DFT results

r2SCAN meta-GGA gives a Se-on-P substitution (Se$_\text{P}$) in Ga$_{4}$AsPSb$_{2}$ in Pm (1/4 substitution) a lattice parameter a of 6.786 Å, a cell length b of 4.196 Å, a lattice constant c of 7.126 Å, a ⟨d$_{NN}$⟩ (dopant site, 4-fold coordination) of 2.589 Å and a volume change per atom of 1.677 %.
revPBE gives the (10$\bar{1}$0) face of CoZn in P6/mmm (11.3 Å thick layer) an electron work function of 4.1 eV.
DFT-LDA predicts that a neutral native Cl interstitial (Cl$_\text{i}$) in CaFCl in P4/nmm (24-atom simulation cell, +0.75% equibiaxial strain parallel to (001)) (remark: doubtful: the moment doesn't fit the electron count, so bands are partly filled on this k-mesh) has a total spin magnetic moment of the cell of 0.500 μ_B and a highest spin magnetic moment among all atomic sites of 0.154 μ_B.
r2SCAN meta-GGA gives CdHgS$_{2}$ in Pmn2$_{1}$ a calculated energy gap of 0.6 eV.
In experiments on Ag (Fm-3m), the plasma energy is 9.2 eV (Drude plasma energy). GGA-PBE predicts that face-centered cubic metallic silver has an average DOS within approximately ±0.4 eV of the Fermi level of 0.301 states/eV per atom, a polarization-averaged intraband plasma energy of 8.965 eV and a (ρλ)_avg over directions of 8.700 10⁻¹⁶ Ω m².
PW91 gives the (001) face of rocksalt indium mononitride (11.6 Å thick layer) (remark: doubtful) an average DOS within approximately ±0.2 eV of the Fermi level of 0.069 states/eV per atom.
DFT-LDA predicts that a (100) slab of CoNi$_{3}$Si$_{4}$ (around 8 Å in thickness, indices relative to the ordered structure's axes) has an average DOS within approximately ±0.2 eV of the Fermi level of 0.475 states/eV per atom.
As measured, NiFe (P4/mmm) has a = 2.533, c = 3.582 Å (tetrataenite, X-ray diffraction). GGA-PBEsol gives L10 NiFe in P4/mmm a lattice parameter a of 2.468 Å and a lattice constant c of 3.533 Å.
TASK predicts that Cd$_{2}$TeS in P$\bar{4}$m2 has a calculated energy gap of 1.9 eV.
When NbSe2 (P63/mmc) is measured, the work function is 5.9 eV. DFT-LDA predicts that an isolated sheet of 1T-niobium(IV) selenide (1L) has an electron work function of 5.0 eV.
GGA-PBE predicts that the (0001) surface of SnO2 in P3221 (10.6 Å film) has a ⟨d$_{NN}$⟩ of 1.953 Å, a film thickness (nucleus to nucleus) of 8.152 Å and a shortest interatomic distance of 1.928 Å.
GGA-PBE predicts that the (001) surface of CoNiAl2 in Cmcm (6.1 Å film) has a surface formation energy of 1.7 J m-2.